At the mBEEF level, orthorhombic ordered Sn₀.₂₅Si₀.₇₅ (Imm2, no. 44) shows an atomic volume of 23.2 Å^3/atom.
At the BLYP+D3(BJ) level, Al2O3 (R3m) (+3% biaxial strain in the (0001) plane) shows an atomic volume of 9.6 Å^3/atom. When unstrained Al2O3 (R-3c) is measured, the volume is 8.50 Å³/atom (diffraction).
At the GGA-PBEsol level, tetragonal hafnium chromium nitride (HfCr₂N) (P4/nmm, no. 129) shows an atomic volume of 11.6 Å^3/atom.
According to BEEF-vdW, monoclinic V-Pt compound V₄Pt (C2/m, no. 12) has an atomic volume of 13.8 Å^3/atom.
At the r²SCAN level, tetragonal Cu-Ga compound Cu₈Ga (I4/mmm, no. 139) shows an atomic volume of 11.8 Å^3/atom.
According to GGA-PBEsol, orthorhombic barium strontium magnesium telluride (BaSr₂MgTe₄) (Cmmm, no. 65) has an atomic volume of 34.7 Å^3/atom.
At the r2SCAN+D3(BJ)-ATM+SOC level, monoclinic CsRbGe₂F₆ (Pm, no. 6) shows an atomic volume of 20.8 Å^3/atom.
At the HSE level, TaNbCo3Cu (R3m) shows an atomic volume of 12.6 Å^3/atom.
According to HSE, PdPb2 (I4/mcm) has an atomic volume of 23.5 Å^3/atom. In experiments on it, the volume is 22.95 Å³/atom (diffraction).
At the AM05 level, rhombohedral ordered Mg₀.₅Hg₀.₅O (R3̄m, no. 166) (at 16 GPa) shows an atomic volume of 11.8 Å^3/atom.
According to r²SCAN, orthorhombic niobium vanadium nitride (NbVN₂) (Pmm2, no. 25) (1 + 1 superlattice) has an atomic volume of 9.7 Å^3/atom.
According to r²SCAN, monoclinic ordered Ga₀.₅Al₀.₅N (Cm, no. 8) (+1.5% uniaxial strain along [100]) has an atomic volume of 11.0 Å^3/atom.
At the DFT-LDA level, LiAgGa2S4 (I-42m) (-1.2% biaxial strain in the (001) plane) shows an atomic volume of 19.5 Å^3/atom.
According to r²SCAN, rhombohedral CdMg₂S₂Se (R3m, no. 160) has an atomic volume of 24.7 Å^3/atom.
According to r2SCAN+D3(BJ), tetragonal Nb₂SiGeSe₂ (P4̄m2, no. 115) has an atomic volume of 18.6 Å^3/atom.
According to r²SCAN, orthorhombic Ca₂Pd₄SiGeSb₂ (Amm2, no. 38) has an atomic volume of 20.3 Å^3/atom.
At the r²SCAN level, NbMoV4 (I-4m2) shows an atomic volume of 14.6 Å^3/atom.
According to PET-MAD-S 1.6 (machine-learned potential), monoclinic CdZn₂Se₂S (Cc, no. 9) has an atomic volume of 23.5 Å^3/atom.
At the HSE level, monoclinic barium tungsten oxide (Ba₂WO₅) (C2/c, no. 15) shows an atomic volume of 16.4 Å^3/atom.
At the HSEsol+SOC level, cubic spinel zinc orthosilicate shows an atomic volume of 9.4 Å^3/atom. As measured, Zn2SiO4 (R-3) has a volume of 12.42 Å³/atom (diffraction).
At the GGA-PBEsol level, rhombohedral magnesium gallium aluminum oxide (Mg₂Ga₃AlO₈) (R3m, no. 160) shows an atomic volume of 10.1 Å^3/atom.
According to AM05, cubic Ti-Cr-Ni-Al compound TiCrNiAl (F4̄3m, no. 216) (-2.4% uniaxial strain along [001]) has an atomic volume of 12.7 Å^3/atom.
At the PET-OMat-S (machine-learned potential) level, SnGe (F-43m) (+4.5% biaxial strain in the (001) plane) shows an atomic volume of 31.4 Å^3/atom.
At the r2SCAN+SOC level, trigonal W-Mo-Rh-Al compound WMoRhAl₉ (P312, no. 149) shows an atomic volume of 14.9 Å^3/atom.
At the DFT-LDA level, triclinic tantalum silver fluoride (Ta₂AgF₁₂) (P1̄, no. 2) shows an atomic volume of 13.1 Å^3/atom. Experimentally, Ta2AgF12 (P-1) has a volume of 14.84 Å³/atom (diffraction).
According to r2SCAN+SOC, trigonal tantalum zirconium carbide (Ta₄Zr₂C₃) (P31m, no. 157) has an atomic volume of 14.8 Å^3/atom.
At the mBEEF level, trigonal barium iridium oxide (BaIr₂O₆) (P3̄1m, no. 162) shows an atomic volume of 15.2 Å^3/atom.
According to GGA-PBEsol, orthorhombic Ba-Ag-Mg compound Ba₂AgMg (Amm2, no. 38) has an atomic volume of 37.9 Å^3/atom.
At the DFT-LDA level, cubic ordered AlSb₀.₂₅As₀.₇₅ (Pm3̄m, no. 221) shows an atomic volume of 19.0 Å^3/atom.
At the r²SCAN level, orthorhombic cobalt iridium germanide (CoIrGe₂) (Pmn2₁, no. 31) (-1% uniaxial strain along [010]) shows an atomic volume of 14.5 Å^3/atom.
According to r²SCAN, cubic strontium palladium fluoride (SrPdF₆) (Fm3̄m, no. 225) (+3% biaxial strain in the (001) plane) has an atomic volume of 21.0 Å^3/atom.
According to r2SCAN+SOC, hexagonal lanthanum sesquioxide (-1.5% uniaxial strain along [1-100]) has an atomic volume of 16.4 Å^3/atom. In the lab, unstrained La2O3 (Ia-3) shows a volume of 18.62 Å³/atom (diffraction).